We ran PBE on a Ga substitutional on Si (site 1 of 2) in ordered Ge₀.₅Si₂.₅N₄ in I4̄ (1 out of 10) and found that its a is 6.594 Å, its length of lattice vector c is 6.615 Å, its ⟨d⟩ from the doped site to its 4 NNs is 1.919 Å and its volumetric strain based on volume per atom is 2.246 %.

We ran PBE on A15 Ta₃Si and found that its a is 5.123 Å.

When m-hafnium(IV) oxide is calculated with PBEsol, the a is 5.104 Å, the b-axis length is 5.188 Å, the length of lattice vector c is 5.265 Å, the density is 10.17 g cm⁻³, the mean nearest-neighbour distance is 2.080 Å and the β (conventional cell) is 99.63 °. Experiment gives it a = 5.117, b = 5.175, c = 5.291 Å (on the paper's own axes) and a density of 10.108 g/cm³ (monoclinic, baddeleyite type, 298 K, X-ray density).

When C40 NbSi2 in P6222 is calculated with PBEsol, the a is 4.771 Å, the length of lattice vector c is 6.572 Å, the density is 5.731 g cm⁻³, the mean nearest-neighbour distance is 2.573 Å and the minimum distance between any two atoms is 2.557 Å. Experiment gives it a = 4.79, c = 6.58 Å (C40) and a density of 5.45 g/cm³ (pycnometric, pycnometry).

We ran PBE on a two-dimensional (2D) nanosheet of PbSnO₂ and found that its a is 5.533 Å, its b-axis length is 5.552 Å, its mean nearest-neighbour distance is 2.260 Å, its out-of-plane distance between the outermost atoms is 2.531 Å and its average distance between O and its 4 nearest neighbours is 2.294 Å.

We ran r2SCAN on WMo2TaN4 in P-6m2 and found that its a is 2.868 Å and its length of lattice vector c is 11.49 Å.

We ran PBEsol on a Ga substitutional on Si in ordered MgSn₀.₅Si₀.₅N₂ in I4̄ (+3% biaxial strain in the (001) plane, 1/4 doping) and found that its a is 4.852 Å, its length of lattice vector c is 8.525 Å, its ⟨d⟩ from the doped site to its 4 NNs is 1.941 Å and its volumetric strain based on volume per atom is 1.491 %.

We ran PBE on Sb substituting for Zn in rock-salt ZnO in Fm-3m (1 in 27) and found that its a is 4.381 Å, its ⟨d⟩ from the doped site to its 6 NNs is 2.283 Å and its volumetric strain based on volume per atom is 2.990 %.

We ran PBE on CaGeSi in Cm and found that its a is 6.796 Å, its b-axis length is 3.923 Å and its length of lattice vector c is 5.740 Å.

When a P substitutional on Ge (next to 3 Ge and 1 Si) in ordered Si₀.₅Ge₀.₅ in Imm2 (-1% biaxial strain in the (001) plane ({10-10} of the parent hexagonal lattice), 1 in 16 substituted) is calculated with PBE, the a is 3.913 Å, the b-axis length is 12.92 Å, the length of lattice vector c is 6.899 Å, the ⟨d⟩ from the doped site to its 4 NNs is 2.409 Å and the volumetric strain based on volume per atom is 0.273 %.

When C substituting for Ge in GeSi2 in P-3m1 (1 in 8) is calculated with PBE, the a is 3.868 Å, the length of lattice vector c is 9.428 Å, the ⟨d⟩ from the doped site to its 4 NNs is 2.062 Å and the volumetric strain based on volume per atom is -5.487 %.

When VMoC in I4̄m2 is calculated with PBEsol, the a is 4.155 Å, the length of lattice vector c is 8.065 Å, the density is 7.582 g cm⁻³, the mean nearest-neighbour distance is 1.994 Å and the minimum distance between any two atoms is 1.993 Å.

We ran PBE+D3(BJ) on 3R-tungsten(IV) selenide and found that its a is 3.285 Å, its length of lattice vector c is 19.14 Å, its density is 9.514 g cm⁻³, its mean nearest-neighbour distance is 2.536 Å and its average distance between Se and its 3 nearest neighbours is 2.536 Å. When WSe2 (2H, P63/mmc) is measured, the density is 9.4 g/cm³.

We ran PBEsol on a Cd substitutional on Al (next to 2 As and 2 Sb) in Ga₃Al₃As₂Sb₄ in P1 (1 out of 6) and found that its a is 4.247 Å, its b-axis length is 7.347 Å, its length of lattice vector c is 11.26 Å, its ⟨d⟩ from the doped site to its 4 NNs is 2.690 Å and its volumetric strain based on volume per atom is 0.821 %.

When Li2F in P-3m1 is calculated with PBE, the a is 2.893 Å, the length of lattice vector c is 5.070 Å, the density is 1.486 g cm⁻³, the mean nearest-neighbour distance is 2.042 Å and the minimum distance between any two atoms is 2.042 Å.

When MnP-type nickel monosilicide in Pnma is calculated with PBEsol, the a is 5.113 Å, the b-axis length is 3.355 Å, the length of lattice vector c is 5.503 Å, the density is 6.105 g cm⁻³, the mean nearest-neighbour distance is 2.264 Å and the minimum distance between any two atoms is 2.264 Å. When it is measured, a = 5.18, b = 3.34, c = 5.62 Å (diffraction, on the paper's own axes) and the density is 5.86 g/cm³ (B31 (MnP type)).

When a C substitutional on N (site 2 of 6) in ordered In₀.₅Al₀.₅N in Cm (1 out of 18) is calculated with PBE, the a is 11.10 Å, the b-axis length is 3.349 Å, the length of lattice vector c is 9.430 Å, the ⟨d⟩ from the doped site to its 4 NNs is 2.046 Å and the volumetric strain based on volume per atom is 0.978 %.

We ran PBE on In5Ga3N8 in P-4 and found that its a is 4.873 Å, its length of lattice vector c is 9.661 Å, its density is 6.481 g cm⁻³, its mean nearest-neighbour distance is 2.046 Å and its average distance between In and its 4 nearest neighbours is 2.180 Å.

When GeSi₄C in P3m1 is calculated with r2SCAN, the a is 3.656 Å and the length of lattice vector c is 9.017 Å.

We ran PBEsol on a Se substitutional on I in vacancy-ordered double perovskite rubidium hexaiodoplatinate(IV) (1 out of 24) and found that its a is 11.10 Å, its mean shortest interatomic distance from the doping site is 2.441 Å and its volumetric strain based on volume per atom is -1.320 %.

When N substituting for C (next to 4 Si) in NbSiC2 in P3m1 (1 in 16) is calculated with PBE, the a is 3.200 Å, the length of lattice vector c is 11.06 Å, the ⟨d⟩ from the doped site to its 4 NNs is 1.973 Å and the volumetric strain based on volume per atom is -0.699 %.

We ran PBEsol on full-Heusler Co₂MnGa and found that its a is 5.629 Å, its density is 9.033 g cm⁻³, its mean nearest-neighbour distance is 2.437 Å and its minimum distance between any two atoms is 2.437 Å. As measured, Co2MnGa (Fm-3m) has a = 5.77 Å (L21, 298 K).

When 3R-tungsten(IV) sulfide is calculated with r2SCAN+D3(BJ), the a is 3.169 Å and the length of lattice vector c is 18.58 Å. In the lab, it shows a = 3.16, c = 18.45 Å (3R).

When Hf3TiC4 in Cmmm is calculated with PBE, the a is 6.471 Å, the b-axis length is 9.152 Å and the length of lattice vector c is 3.242 Å.